compound, symmetry, system, measured, functional, result
Li2BeH4, Fd-3m, -, -, r2SCAN, net magnetization 0.0 μ_B/atom
Li2CS3, "C2/c, No. 15", -, -, r2SCAN, average volume per atom 20 A^3/atom
LiNiSi, P-3m1, -, -, PBE, average volume per atom 11 A^3/atom
ThSbSe, Immm, -, -, r2SCAN, average volume per atom 30 A^3/atom
SbI3, "C2/m, No. 12", -, "SbI3 (R-3): size of the birefringence = 0.46 (single crystal, at 700 nm, 295 K, uniaxial negative), refractive index = 2.78 (at 589 nm, 298 K)", "r2SCAN, of the electrons alone", birefringence δ 0.519; n 2.476
OsU2C2, "I4/mmm, No. 139", -, -, r2SCAN, density 15.25 g/cm³; energy above the lowest-energy combination of other phases -53 meV atom⁻¹; atomisation energy per atom 7.14 eV/atom; DOS(EF) 0.40 per eV per atom
Th2B3C2, "Cmmm, No. 65", -, -, PBEsol, average volume per atom 13 A^3/atom
LuPb2SbO6, "R3, No. 146", -, -, r2SCAN, density 9.43 g/cm³; energy above the lowest-energy combination of other phases 21 meV atom⁻¹; atomisation energy per atom 5.02 eV/atom
Tc5Pt4B3, P3m1, -, -, LDA, attenuation length at a wavelength of 30.4 nm from time-dependent DFT 11.4 nm; attenuation length at a wavelength of 58.4 nm from time-dependent DFT 4.4 nm; TD-DFT reflectivity R at λ = 30.4 nm 1.32 %; TD-DFT reflectivity R at λ = 58.4 nm 32.3 %
Cu2Mg5Ge, "I4/mcm, No. 140", -, -, r2SCAN, density 3.63 g/cm³; energy above the lowest-energy combination of other phases 99 meV atom⁻¹; atomisation energy per atom 2.62 eV/atom; DOS(EF) 0.30 per eV per atom
PbK2H2S3, "P1, No. 1", -, -, r2SCAN+rVV10, E_f -0.8 eV/atom
Al2La2I, "P-6m2, No. 187", -, -, r2SCAN+rVV10, calculated energy band gap 0.0 eV
Ga4P4Se3S13, "P1, No. 1", -, -, a fit to the RPA's screening (on r2SCAN's bands), range-separation parameter 1.23 Å⁻¹
Bi2YLi2, "P-3m1, No. 164", -, -, r2SCAN+rVV10, plasma energy (minimum over polarisation directions) 3.26 eV; α_sol (flat surface) 60 %
Rh2S, "Fm-3m, No. 225", -, -, linear response in PBEsol, electron-phonon coupling strength 0.99
α-B2O3, -, -, volume = 9.05 Å³/atom (diffraction), r2SCAN+rVV10, average volume per atom 9 A^3/atom
BiTaO4, C2/c, -, "BiTaO4 (P-1): band gap = 2.77 eV (powder, UV-visible diffuse reflectance)", r2SCAN, r2SCAN starting-point direct band gap 3.58 eV
HfMgN2, "R-3m, No. 166", -, -, r2SCAN, electron effective mass 0.37 mₑ
TcZrNaH6, "F-43m, No. 216", -, -, LDA, density 4.98 g/cm³
Sr2La2Sb3, I-4, -, -, PBEsol, fully quasi-harmonic average linear thermal expansivity at room temperature using the PBEsol functional 15.0 ppm/°C; proportion of the expansion from γ > 0 modes offset by γ < 0 modes at room temperature in PBEsol 0.0 %
KSrP, P-62m, -, -, HSE06, calculated energy band gap 1.5 eV
Si2OBr6, "R-3, No. 148", -, -, HSE06, calculated Eg (direct) 5.46 eV
CdBaCs2Sb2, "Pmc2_1, No. 26", temperature: 300, -, Boltzmann equation in r2SCAN+rVV10, directionally averaged lattice thermal conductivity κL at room temperature from the r2SCAN phonon BTE 0.54 W m⁻¹ K⁻¹
TcV2LiO9, "P4/n, No. 85", -, -, r2SCAN, ε_inf 4.01; frequency of the lowest-lying optical mode 51 cm⁻¹; frequency of the highest optical mode at the Γ point (LO–TO splitting included) 1078 cm⁻¹; greatest of the three principal refractive indices 2.11; largest principal Born effective charge of V 8.00 e
AgBiI4, Imma, -, -, r2SCAN+rVV10, net magnetization 0.0 μ_B/atom
CeCu2P2, P-3m1, "temperature: 600, carriers: holes, doping: 21", -, AMSET in r2SCAN with spin-orbit coupling, Seebeck coefficient calculated with AMSET at 600 K and a hole concentration of 10²¹ cm⁻³ 195 uV/K
Na2TiB2O6, "R-3, No. 148", -, -, r2SCAN, effective hole mass mh* along the direction of largest mass 16.53 mₑ; vertical energy spacing from the valence band edge to the next band below 0.28 eV; smallest vertical gap to the next band up among states near the conduction band edge 0.22 eV; smallest separation ΔE_min to the next band for near-edge hole states 0.00 eV
Sr3SiO, Imma, -, -, r2SCAN, density 3.99 g/cm³; energy above the lowest-energy combination of other phases -17 meV atom⁻¹; atomisation energy per atom 4.06 eV/atom
soluble anhydrite (CaSO4), "P6_222, No. 180", -, -, r2SCAN, calculated energy band gap 6.5 eV
Mg2KF5, "P-62m, No. 189", -, -, r2SCAN, net magnetization 0.0 μ_B/atom
H2OF3, P2, -, -, r2SCAN+rVV10, average volume per atom 11 A^3/atom
HfZrO4, P21, -, -, r2SCAN, average volume per atom 11 A^3/atom